{"formula": "rhombohedral SrMgGa2", "sg": "R3m", "xc": "HSE06 hybrid DFT", "electronic density of states near the Fermi level (within about 0.2 eV) [states/eV per atom]": 0.399, "mean carrier speed at the Fermi energy [10⁵ m/s]": 5.475}
{"formula": "tetragonal LaZn3In", "sg": "I4mm", "xc": "r2SCAN meta-GGA", "remark": "without LO-TO splitting", "highest Γ-point phonon frequency [1/cm]": 185}
{"formula": "chalcopyrite CuBSe2", "case": "(100)-plane biaxial strain: -4.5%", "xc": "HSE06 hybrid DFT", "calculated Eg^dir [eV]": 2.049, "energy relative to the unstrained structure [meV atom⁻¹]": 34.04, "mean in-plane stress σ∥ (positive = tensile) [GPa]": -7.366}
{"formula": "rhombohedral Mg3Zn4Se7", "sg": "R3m", "xc": "GGA-PBEsol", "K0 [GPa]": 56}
{"formula": "Ga3B4Sb7", "sg": "R3m", "xc": "GGA-PBEsol", "electronic density of states near the Fermi level (within about 0.4 eV) [states/eV per atom]": 0.129, "Hill-averaged shear modulus GH [GPa]": 43.25, "VRH Young's modulus [GPa]": 108.1, "c11 [GPa]": 127.6, "c12 [GPa]": 38.17, "c13 [GPa]": 38.26}
{"formula": "BaSrO4", "sg": "Cmmm", "case": "-0.5% biaxial strain in the (100) plane", "xc": "r2SCAN meta-GGA", "remark": "without LO-TO splitting", "highest Γ-point phonon frequency [1/cm]": 933}
{"formula": "monoclinic CsRb3Br8", "sg": "Cm", "xc": "HSE06 hybrid DFT", "formation enthalpy [eV per atom]": -1.34}
{"formula": "monoclinic Zr4SeS", "sg": "C2/m", "xc": "HSE06 hybrid DFT", "electronic density of states near the Fermi level (within about 0.4 eV) [states/eV per atom]": 0.392, "excess enthalpy over a mechanical mixture of P63/mmc Zr2S and P63/mmc Zr2Se [meV atom⁻¹]": 10.62}
{"formula": "tetragonal InAl4N5", "sg": "I-4", "xc": "GGA-PBEsol", "K0 [GPa]": 186}
{"formula": "orthorhombic NiAu2Zn", "sg": "Pmmm", "xc": "vdW-DF2", "electronic density of states near the Fermi level (within about 0.2 eV) [states/eV per atom]": 0.617, "mean carrier speed at the Fermi energy [10⁵ m/s]": 5.197}
{"formula": "3R-molybdenum diselenide", "case": "under uniaxial strain of -2.4% in the [0001] direction", "xc": "GFN1-xTB (tight binding)", "remark": "doubtful: it relaxed to a cell whose proportions differ from the given one's by over 8%", "V/N [A^3/atom]": 19.8}
{"formula": "rhombohedral RbLi2AsBr6", "sg": "R-3", "case": "using the RbLi2SbBr6 cell parameters", "xc": "r2SCAN meta-GGA", "remark": "without LO-TO splitting", "highest Γ-point phonon frequency [1/cm]": 269}
{"formula": "monoclinic MoGeO2", "sg": "C2/m", "case": "using the MoSnO2 cell parameters", "xc": "HSE12s", "largest local magnetic moment (spin contribution) [Bohr magnetons]": 1.868}
{"formula": "orthorhombic Ta2V3", "sg": "Fmmm", "xc": "MACE-MPA-0 (machine-learned potential)", "remark": "without LO-TO splitting", "highest Γ-point phonon frequency [1/cm]": 265}
{"formula": "tetragonal Si3Ge2Sn", "sg": "I-4m2", "case": "under an applied pressure of 3 GPa", "xc": "HSE12s", "calculated Eg^dir [eV]": 0.675}
{"formula": "monoclinic Ag2CdGeS3Se", "sg": "Cm", "xc": "HSE12s", "calculated Eg^dir [eV]": 1.567, "harmonic average of the effective mass of holes over crystal directions [m_0]": 0.445, "Hill-averaged shear modulus GH [GPa]": 18.09, "VRH Young's modulus [GPa]": 48.93, "polycrystalline Poisson's ratio ν (Hill average)": 0.352, "vL (polycrystal) [km s⁻¹]": 3.997}
{"formula": "trigonal Bi2STeCl2", "sg": "P3m1", "case": "under uniaxial strain of -1% in the [0001] direction", "xc": "r²SCAN+D3(BJ)", "calculated Eg^dir [eV]": 1.349}
{"formula": "Fr2Rb2Cu3AgTe4", "sg": "Cm", "xc": "SCAN+rVV10", "remark": "doubtful: it includes the strain energy of another functional's geometry", "excess enthalpy over a mechanical mixture of P-3m1 FrRbAg2Te2 and P-3m1 FrRbCu2Te2 [meV atom⁻¹]": 9.243}
{"formula": "Sr4PdPt3As4", "sg": "C2", "xc": "optB88-vdW", "remark": "doubtful: it includes the strain energy of another functional's geometry", "formation enthalpy [eV per atom]": -1.03}
{"formula": "tetragonal LuBiV2O8", "sg": "I-4m2", "xc": "DFT-LDA", "electron effective mass m* [m_0]": 1.34}
{"formula": "MgZn3S4", "sg": "P-43m", "case": "on the lattice of Zn3CdS4", "lab value": "Zn0.75Mg0.25S (alloy, P63mc): band gap 3.95 eV (film, 300 K, optical transmission)", "xc": "DD-RSH-CAM", "calculated Eg^dir [eV]": 4.165}
{"formula": "InAu2AsS4", "sg": "P1", "xc": "r2SCAN meta-GGA", "K0 [GPa]": 17}
{"formula": "tetragonal LiNaCl2", "sg": "I-42d", "xc": "r2SCAN meta-GGA", "mass per unit volume [g/cm^3]": 1.721, "average distance from each atom to its closest neighbor [Å]": 2.448, "unit cell dimension a [Å]": 6.004, "c [Å]": 10.79, "average Na-site bond length (4 nearest neighbors) [Å]": 2.674}
{"formula": "rhombohedral KNa2Au3Sb2", "sg": "R-3m", "xc": "HSE06 hybrid DFT", "mass per unit volume [g/cm^3]": 7.053, "average distance from each atom to its closest neighbor [Å]": 2.977, "unit cell dimension a [Å]": 5.942, "c [Å]": 21.24, "Sb–neighbour distance averaged over the 3 closest atoms [Å]": 2.692}
{"formula": "hexagonal Sr2CuAgP2", "sg": "P-6m2", "xc": "DFT-LDA", "calculated energy band gap [eV]": 0.00}
{"formula": "tetragonal Mg3BN3 (magnesium boron nitride)", "sg": "P4/mmm", "case": "(001)-plane biaxial strain: -0.8%", "lab value": "unstrained Mg3BN3 (P63/mmc): volume 12.46 Å³/atom (diffraction)", "xc": "r2SCAN meta-GGA", "V/N [A^3/atom]": 10.5}
{"formula": "rhombohedral SrSiF", "sg": "R-3m", "xc": "HSE06 hybrid DFT", "calculated Eg^dir [eV]": 1.778}
{"formula": "orthorhombic Pb2AlNbO6", "sg": "Pmm2", "xc": "r2SCAN meta-GGA", "remark": "doubtful", "electron effective mass m* [m_0]": 0.87}
{"formula": "monoclinic Ba2SnPbO6", "sg": "C2/m", "case": "under uniaxial strain of +2% in the [100] direction", "xc": "MACE-MPA-0 (machine-learned potential)", "lowest Γ-point phonon frequency excluding acoustic modes (imaginary reported as negative) [1/cm]": 14.68}
{"formula": "SiBiSe3", "sg": "P-31m", "xc": "LC-ωPBE", "calculated Eg^dir [eV]": 5.603}
{"formula": "trigonal Ba2SrAs2", "sg": "P-3m1", "xc": "N12", "c44 [GPa]": 18.94, "highest Γ-point phonon frequency of the simulation cell [1/cm]": 137.8, "excess enthalpy over a mechanical mixture of P-3m1 Sr3As2 and P-3m1 Ba3As2 [meV atom⁻¹]": 25.81, "polycrystalline Poisson's ratio ν (Hill average)": 0.313, "vL (polycrystal) [km s⁻¹]": 3.183, "transverse sound velocity vt of the polycrystalline aggregate [km s⁻¹]": 1.660}
{"formula": "orthorhombic Na2HgBr3Cl", "sg": "Amm2", "xc": "GGA-PBEsol", "εs": 7.7}